Calculated properties

Q: What does PBE0 give for CuAlTe2 in Fdd2?
A: The calculated E$_g$ is 2.89 eV.
In the lab, CuAlTe2 (I-42d) shows a band gap of 2.06 eV.

Task: estimate the GW (G₀W₀@r2SCAN) result for Ge$_3$Si$_3$N$_8$ in R3.
Answer: calculated E$_g$ 5.01 eV

Q: What does mTASK give for ZrSeTe in P$\bar{1}$ (cell parameters taken from ReSeTe)?
A: The calculated E$_g$ is 0.00 eV.

Q: What does SCAN give for FeRh$_2$Ga$_3$ in P4/mmm (cell parameters taken from FeRh$_2$Al$_3$)?
A: The calculated E$_g$ is 0.00 eV.

Task: estimate the OFR2 result for Ti3Ru2Ir in P4/mmm.
Answer: calculated E$_g$ 0.00 eV

Q: What does HSE06 give for Rb2CuPo2 in Ibam (+1% biaxial strain in the (001) plane)?
A: The calculated E$_g$ is 0.00 eV.

Q: What does PBEsol give for Sr2Pt4Ga3Al in P-4m2 (+1% uniaxial strain along [001])?
A: The calculated E$_g$ is 0.00 eV.

Q: What does GW (G₀W₀@HSE06) give for C$_6$H$_{16}$O$_{14}$ in P$\bar{1}$ (at a pressure of 0.5 GPa)?
A: The calculated E$_g$ is 8.53 eV.

Task: estimate the r²SCAN result for SnCdSe$_2$ in P4/mmm (cell parameters taken from SnGeSe$_2$).
Answer: calculated E$_g$ 0.00 eV

Q: What does HSE06 give for MgLa3Ru in Pm-3m (+1% biaxial strain in the (001) plane)?
A: The calculated E$_g$ is 0.00 eV.

Task: estimate the PBEsol result for ZrNbRu2Co2 in Imm2 (on the lattice of TiNbRu2Co2).
Answer: calculated E$_g$ 0.00 eV

Q: What does r²SCAN give for MnIr3Pd in Imm2 (on the lattice of MnCo3Pd)?
A: The calculated E$_g$ is 0.00 eV.

Task: estimate the HSE06+D3 result for XeF$_2$ in I4/mmm (at a pressure of 8 GPa).
Answer: calculated E$_g$ 3.73 eV

Q: What does PBEsol+DMFT give for MnMo$_3$Ga$_4$ in P4/mmm (remark: not the ground state)?
A: The calculated E$_g$ is 0.00 eV.

Task: estimate the HSE06 result for Ir3Co in I4/mmm (-1% uniaxial strain along [001]).
Answer: calculated E$_g$ 0.00 eV

Task: estimate the r2SCAN0 result for Mg$_2$SnO$_4$ in Cmc2$_1$.
Answer: calculated E$_g$ 5.52 eV